{"formula": "defect chalcopyrite Ga2Te4Zn", "lab value": "Ga2Te4Zn (alloy, I-42m): bulk modulus 39.8 GPa (295 K, diamond-anvil X-ray diffraction to 12.1 GPa)", "xc": "AFQMC on the volume (with the RPA's size correction)", "V_0 (AFQMC) [A^3/atom]": 30.14, "volume correction ΔV/V from AFQMC [%]": 0.2, "AFQMC bulk modulus [GPa]": 38}
{"formula": "GaSiO3", "sg": "P-31m", "xc": "AFQMC on the volume (with the RPA's size correction and r²SCAN's curve)", "V_0 (AFQMC) [A^3/atom]": 11.50, "AFQMC bulk modulus [GPa]": 159.6}
{"formula": "tetragonal AgAlS4Zn2", "sg": "I-4", "xc": "AFQMC on the volume (with the RPA's size correction)", "V_0 (AFQMC) [A^3/atom]": 20.41, "volume correction ΔV/V from AFQMC [%]": 0.2, "AFQMC bulk modulus [GPa]": 80.3}